We ran DFT-PBEsol on FeBi2PbO6 (R3) (R3 order with 29% unlike pairs) (remark: doubtful: the cells may be in different spin or electronic states, so their differences needn't come from the stated change) and found that its energy relative to the R3 ordering with 100% unlike pairs is -18.28 meV/atom. When NiTa₂Cl₁₂ (P-1, triclinic) (-2.4% uniaxial strain parallel to [100]) is calculated with r²SCAN+rVV10, the net spin moment is 0.13 Bohr magnetons per atom. We ran SevenNet-0 (machine-learned potential) on Cu₆Ge (R-3m, rhombohedral) (at 4 GPa) and found that its mean atomic volume is 12.0 Å3/atom. We ran DFT-r2SCAN on TiCoRhSi (Cmmm, orthorhombic) and found that its longest Ti–neighbour distance in the first coordination sphere is 2.890 angstrom. When ScInAlN3 (P3m1) (+1.2% uniaxial strain along [0001]) is calculated with LAK, the direction-averaged hole mass mh (harmonic mean) is 0.620 m0. When Sc₂MnCuCd₄ (Amm2, orthorhombic) is calculated with DFT-PBEsol, the mean atomic volume is 18.7 Å3/atom. We ran DFT-PBEsol on Pt₃Ni (P4/mmm, tetragonal) and found that its lattice parameter along the a axis is 2.728 angstrom, its c-axis length is 7.502 angstrom, its density ρ is 19.15 g cm⁻³ and its mean NN distance is 2.622 angstrom. When Cs3AgGe4 (Pmmn) is calculated with MACE-MPA-0 (machine-learned potential) (remark: without LO-TO splitting), the highest Γ-point phonon frequency is 230 1/cm. We ran DFT-PBEsol on Y2Se3 (P-3m1) (+2.25% shear strain between [1-100] and [0001]) and found that its mean NN distance is 2.816 angstrom, its shortest bond length from Y to its first coordination sphere is 2.747 angstrom and its longest Y–neighbour distance in the first coordination sphere is 3.163 angstrom. We ran r²SCAN+rVV10 on Ag₄Au₅Zn (P2/m, monoclinic) and found that its mean atomic volume is 16.7 Å3/atom. We ran G0W0+BSE on Ge₂H₁₂B₂N₂ (P2₁/c, monoclinic) (at 3 GPa) and found that its n at 589 nm including e–h interaction is 1.982. We ran CHGNet 0.3.0 (machine-learned potential) on CoWF6 (R-3) and found that its bulk modulus B0 is 31 GPa. When Sc5FeAg4 (P4/mmm) is calculated with DFT-r2SCAN, the formation energy is -0.20 eV/atom. When AlNi₂Cu₅ (C2/m, monoclinic) (at 20 GPa) is calculated with DFT-PBEsol, the mean atomic volume is 10.3 Å3/atom. We ran DFT-PBEsol on BaNiS₃ (P6₃/mmc, hexagonal) and found that its calculated band-gap energy is 0.00 eV. When CaZrN₂ (R-3m, rhombohedral) (lattice fixed to that of SrZrN₂) is calculated with SevenNet-0 (machine-learned potential) (remark: without LO-TO splitting), the highest Γ-point phonon frequency is 532 1/cm. When CdPb2Sn3Te5Se (Cm) is calculated with PET-MAD-S 1.6 (machine-learned potential), the mean atomic volume is 32.3 Å3/atom. We ran rVV10 on C₆Cl₈O₄ (P-1, triclinic) and found that its lowest ω_opt(Γ) (< 0 if imaginary) is 41.36 1/cm. We ran r²SCAN+rVV10+SOC on VHf₂Se₆ (P-31m, trigonal) and found that its density of electronic states g(E) within roughly 0.2 eV on either side of the Fermi level is 0.334 states/eV per atom, its largest atomic spin magnetic moment is 1.504 μ_B and its largest absolute orbital contribution to an atom's magnetic moment is 0.042 μ_B. We ran DFT-HSE06 on indium tungstate (Pbcn, orthorhombic) (+3% biaxial strain parallel to (001)) and found that its longest O–neighbour distance in the first coordination sphere is 1.773 angstrom and its lattice strain perpendicular to the (001) planes is -2.788 %. When Pt₂AuCu₂Pd₃ (C2/m, monoclinic) (+1.2% uniaxial strain parallel to [010]) is calculated with EAM (force field), the mean atomic volume is 14.2 Å3/atom. When ZrFe₅B₂ (Immm, orthorhombic) is calculated with PET-OMat-S (machine-learned potential), the Voigt–Reuss–Hill shear modulus is 91.61 GPa, the VRH Young's modulus is 232.7 GPa, the Voigt-Reuss-Hill Poisson ratio ν_VRH is 0.270, the longitudinal acoustic velocity (polycrystalline average) is 6.286 km s⁻¹, the speed of sound (shear waves, polycrystal) is 3.528 km s⁻¹ and the Debye temperature from elastic constants is 524.7 K. We ran DFT (LDA) on beta-As2Te3 (R-3m) and found that its calculated band-gap energy is 0.00 eV. As measured, As2Te3 (C2/m) has a band gap of 0.43 eV. When Rh₃Au (Cmmm, orthorhombic) is calculated with DFT-PBEsol, the density of electronic states g(E) within roughly 0.2 eV on either side of the Fermi level is 1.646 states/eV per atom and the mean Fermi velocity ⟨vF⟩ is 3.174 10⁵ m/s.